Computed values

CuGaSSe (Cc)
functional: PBE+U
cell volume per atom: 21.0 A^3/atom

pilsenite (Bi4Te3) (R-3m)
functional: PBE+D3(BJ)
cell volume per atom: 33.9 A^3/atom
expt.: volume 34.22 Å³/atom (diffraction)

lead zirconium titanium oxide (Pb2ZrTiO6) (Pmm2), biaxially strained by +0.5% in the (010) plane
functional: MACE-MPA-0 (machine-learned potential)
remark: doubtful: it relaxed to a cell whose proportions differ from the given one's by over 8%
cell volume per atom: 14.8 A^3/atom

cobalt hafnium zirconium silicide (Co4HfZrSi4) (P4/mmm), uniaxial strain ∥ [110]: +2.4%
functional: PBEsol
cell volume per atom: 13.2 A^3/atom

TiSiC2 (P63mc)
functional: LDA
cell volume per atom: 11.3 A^3/atom

bismuth tantalum telluride (BiTaTe4) (Pmn21)
functional: PBE+D3(BJ)
cell volume per atom: 30.5 A^3/atom

InAl2PAs2 (Imm2)
functional: PBE+D3(BJ)
cell volume per atom: 23.6 A^3/atom

NbWCN (Pmma), biaxially strained by -1.5% in the (001) plane
functional: PET-OMAD-S (machine-learned potential)
cell volume per atom: 10.2 A^3/atom